At the SCAN+rVV10 level, AuBa2O4Sc in No. 123 shows a formation energy of -2.88 eV per atom. At the BEEF-vdW level, Al3SbTe2 in No. 12 shows a density of states N(E) averaged over approximately EF ± 0.4 eV of 0.298 states/eV per atom. At the PBEsol level, AsP3 in No. 146 shows a wavenumber of the lowest-lying optical phonon at the Brillouin zone centre (negative if imaginary) of 173.3 1/cm, a lattice thermal conductivity (κxx + κyy + κzz)/3 at room temperature of 14.44 W/m-K, a κL (⊥ c, 300 K) of 14.98 W/m-K, a lattice thermal conductivity κL along c at room temperature of 13.37 W/m-K and an orientation-averaged phonon thermal conductivity at room temperature for isotopically pure material of 14.44 W/m-K. At the HSE06 level, Cs3Li3P2 in No. 166 shows a calculated direct band gap of 2.371 eV. According to r2SCAN, CuAg in P-6m2 (on the lattice of PdAg) has a calculated band-gap energy of 0.00 eV. At the r²SCAN+rVV10 level, GaO6PSr2 in No. 225 shows a calculated band-gap energy of 1.72 eV. At the PBEsol+DMFT level, CoMn2Zn in No. 99 ((100) plane strained biaxially by -0.75%) shows a maximum dynamically screened moment of a d shell in the paramagnetic state of 3.484 μB and a largest instantaneous d-shell magnetic moment of 3.633 μB. In the lab, unstrained Ca3SiO (Pnma) shows a volume of 20.98 Å³/atom (diffraction). At the PET-MAD-S 1.6 (machine-learned potential) level, Ca3SiO in Imma (-1.2% uniaxial strain along [010]) shows an atomic volume of 20.5 A^3/atom. As measured, ZnS0.5Te0.5 (alloy) has a band gap of 2.36 eV. At the GW (G₀W₀@PBE) level, Zn2TeS in Pmc21 shows a calculated band-gap energy of 2.15 eV. According to MACE-MPA-0 (machine-learned potential), Zn3Zr in No. 194 has a formation energy of -0.29 eV per atom. According to r2SCAN, Al5P3Sb2 in No. 160 has a lattice constant a of 4.065 Å, a lattice parameter c of 50.04 Å, a density of 3.280 g/cm3, an average nearest-neighbor distance ⟨dNN⟩ of 2.443 Å, a distance from phosphorus to the closest atom in its first coordination shell of 2.372 Å and a first-shell P bond distance (max.) of 2.453 Å. According to r2SCAN, Au2Ga3Y in No. 191 (using the YRh2Ga3 cell parameters) has an average nearest-neighbor distance ⟨dNN⟩ of 2.651 Å and an average distance from the Au site to its 6 nearest neighbors of 2.564 Å. According to AM05, Hg4SnS4Te in R3m has a density of states N(E) averaged over approximately EF ± 0.2 eV of 0.224 states/eV per atom. At the PBEsol level, Al3Au4Ti in No. 123 shows a formation energy of -0.41 eV per atom. At the PBEsol level, BaTiMnAs2O in Pmmm shows a wavenumber of the lowest-lying optical phonon at the Brillouin zone centre (negative if imaginary) of -36.73 1/cm. At the HSE06 level, Be2CdTe6Zn3 in No. 156 (+4.5% shear, axes [1-100] and [11-20]) shows a calculated direct band gap of 2.049 eV, a strain energy of 4.955 meV/atom and a τ of 1.200 GPa.